First-principles data

crystal; symmetry; case; functional; remark; result; observed
CaSnF2I2; -; sheet; hybrid DFT (HSE06); doubtful; E_vac − E_CBM 3.2 eV; -
zinc blende boron monophosphide; -; -; DFT (PBE); -; volume 12 Å³/atom; volume = 11.68 Å³/atom (diffraction)
GaSc₄YN₆; #65; -1.6% biaxial strain in the (010) plane; DFT (PBEsol); -; volume 11 Å³/atom; -
VScCl₆; #162; -; PBE+D3(BJ); -; volume 25 Å³/atom; -
Li3Cu2Zn3; P4mm; -; DFT (PBE); -; "density ρ 5.156 g/cc; average distance from each atom to its closest neighbor 2.592 angstrom; cell parameter a 4.290 angstrom; c-axis lattice parameter 6.021 angstrom; mean distance between the copper site and the 13 closest atoms 2.768 angstrom"; -
BiSbSeTe₂; #12; -; hybrid DFT (HSE06); doubtful: the step to a band edge, which was taken from another method's bands, may not hold here; calculated band gap Eg 0.1 eV; -
NiN₆H₁₂O₄; #12; +1.2% uniaxial strain along [010]; rev-vdW-DF2; doubtful; average electron effective mass 5.51 m_0; -
GaAl; R-3m; +4.5% shear strain between [1-100] and [0001]; DFT (PBE); -; "average distance from each atom to its closest neighbor 2.899 angstrom; longest center-to-vertex distance in the Al coordination polyhedron 2.991 angstrom"; -
OsMgCa₂O₆; #225; -; DFT (PBE); -; magnetization M 0.2 μ_B/atom; -
CoPb₂As₂O₈; #12; -; DFT (r2SCAN); -; magnetization M 0.0 μ_B/atom; -
L10 FePd; P4/mmm; -; DFT (PBE); -; volume 14 Å³/atom; -
Hf₃Sr₂BaO₉; #164; -; HSE06@PBE; -; calculated lowest direct bandgap 5.752 eV; -